DFT results

In experiments on unstrained SiO2 (P6222), the volume is 13.23 Å³/atom (diffraction). According to non-SCC DFTB (tight binding), high quartz (SiO2) ((10-10)-plane biaxial strain: -0.8%) has a mean atomic volume of 12.9 Å³ per atom.
According to MACE-MPA-0+D3(BJ) (machine-learned potential), orthorhombic H2TeO4 in P212121 ((001)-plane biaxial strain: -0.75%) has a mean atomic volume of 12.0 Å³ per atom.
Experiment gives SnAgLi2 (F-43m) a volume of 17.58 Å³/atom (diffraction). According to PET-OMat-S (machine-learned potential), cubic SnAgLi2 in F-43m has a mean atomic volume of 17.9 Å³ per atom.
According to PBE+D3(BJ), orthorhombic ZnSnCd2O4 in Pmm2 (ε_[001] = -0.5%, uniaxial) has a mean atomic volume of 15.6 Å³ per atom.
As measured, WS2 (R3m) has a volume of 17.74 Å³/atom (diffraction). According to GFN1-xTB (tight binding), orthorhombic WS2 in Pnma has a mean atomic volume of 17.9 Å³ per atom.
According to PBE, Y2InHf2N5 in R-3m has a mean atomic volume of 14.5 Å³ per atom.
At the PBE+D3 level, Al3InP4 in P-43m shows a mean atomic volume of 21.8 Å³ per atom.
When VB (Cmcm) is measured, the volume is 9.43 Å³/atom (diffraction). According to PET-OMat-S (machine-learned potential), cubic VB in Fm-3m has a mean atomic volume of 9.8 Å³ per atom.
According to PBE, trigonal Ta2HfN3 in P-3m1 has a mean atomic volume of 11.0 Å³ per atom.
At the r2SCAN level, tetragonal Cu2Mg3O4Cl2 in I4/mmm (under 3 GPa pressure) shows a mean atomic volume of 12.1 Å³ per atom.
According to PET-MAD-S 1.6 (machine-learned potential), hexagonal CuBa2Se3 in P-6 (under 1.5 GPa pressure) has a mean atomic volume of 36.6 Å³ per atom.
At the PET-OMat-S+D3(BJ) (machine-learned potential) level, monoclinic Ga4CdZnSe8 in C2 shows a mean atomic volume of 24.7 Å³ per atom.
According to PBEsol, trigonal TaSiC2 in P3m1 has a mean atomic volume of 12.2 Å³ per atom.
At the PBE+U level, tetragonal Zn4MnEu2 in P4/nmm shows a mean atomic volume of 21.9 Å³ per atom.
At the PBE+D3(BJ) level, rhombohedral NiPtTe2 in R3m shows a mean atomic volume of 20.6 Å³ per atom.
At the PET-OMat-S (machine-learned potential) level, Ta3NbO10 in Cm (-1.5% biaxial strain in the (100) plane) shows a mean atomic volume of 14.0 Å³ per atom.
At the SevenNet-l3i5+D3(BJ) (machine-learned potential) level, trigonal Sr2BrI3 in P3m1 shows a mean atomic volume of 42.0 Å³ per atom.
At the PET-OMat-S (machine-learned potential) level, tetragonal ScLuCsCAs in P4mm shows a mean atomic volume of 31.3 Å³ per atom.
At the PBE level, orthorhombic Ti3Pb2BaO9 in Cmmm shows a mean atomic volume of 12.7 Å³ per atom.
According to PBE+D3(BJ), monoclinic MoWS2Se2 in Cm ((100)-plane biaxial strain: -1.5%) has a mean atomic volume of 18.2 Å³ per atom.
At the PBE level, WMo in Cmmm (+1% biaxial strain in the (100) plane) shows a mean atomic volume of 16.3 Å³ per atom.
According to MACE-MPA-0 (machine-learned potential), tetragonal SnMgN2 in I-42d has a mean atomic volume of 14.4 Å³ per atom.
According to PBEsol, tetragonal AgNb in P4/mmm has a mean atomic volume of 16.8 Å³ per atom.
According to LAK, rhombohedral MgAg2C2O6 in R-3 has a mean atomic volume of 11.3 Å³ per atom.
According to PBEsol, monoclinic Mo2O3S3 in C2/m (under 7.5 GPa pressure) has a mean atomic volume of 17.7 Å³ per atom.
According to GFN1-xTB (tight binding), monoclinic AlGa3PAs3 in Cm ((010)-plane biaxial strain: +1.6%) has a mean atomic volume of 23.5 Å³ per atom.
At the PBEsol level, cubic RuScBa2O6 in Fm-3m shows a mean atomic volume of 13.3 Å³ per atom.
Experimentally, Sr3As4 (Fdd2) has a volume of 28.30 Å³/atom (diffraction). According to SevenNet-0 (machine-learned potential), orthorhombic Sr3As4 in Fdd2 has a mean atomic volume of 29.5 Å³ per atom.
At the GFN1-xTB (tight binding) level, monoclinic AlGa6As6Sb in Cm ((001)-plane biaxial strain: -0.8%) shows a mean atomic volume of 24.1 Å³ per atom.
According to PBE, Ga4P3As in P3m1 has a mean atomic volume of 21.6 Å³ per atom.
At the PBE level, rhombohedral CdSnTe2 in R-3m shows a mean atomic volume of 31.0 Å³ per atom.
At the PBE level, trigonal GeSi3 in P3m1 ((0001)-plane biaxial strain: -2.4%) shows a mean atomic volume of 20.3 Å³ per atom.